Calculated properties

crystal	symmetry	case	theory	remark	mean atomic volume [A^3/atom]	lab value
Al₄BAs₅	R3m	-	HSE06	-	21.1	-
PbVAsO6	P312	-	HSE06	-	12.7	-
β-nickel monoaluminide	-	-	LDA	-	11.4	volume = 11.96 Å³/atom (diffraction)
SiSSe	Ima2	-1% biaxial strain in the (010) plane	SCAN+rVV10	doubtful: it relaxed to a cell whose proportions differ from the given one's by over 8%	26.2	-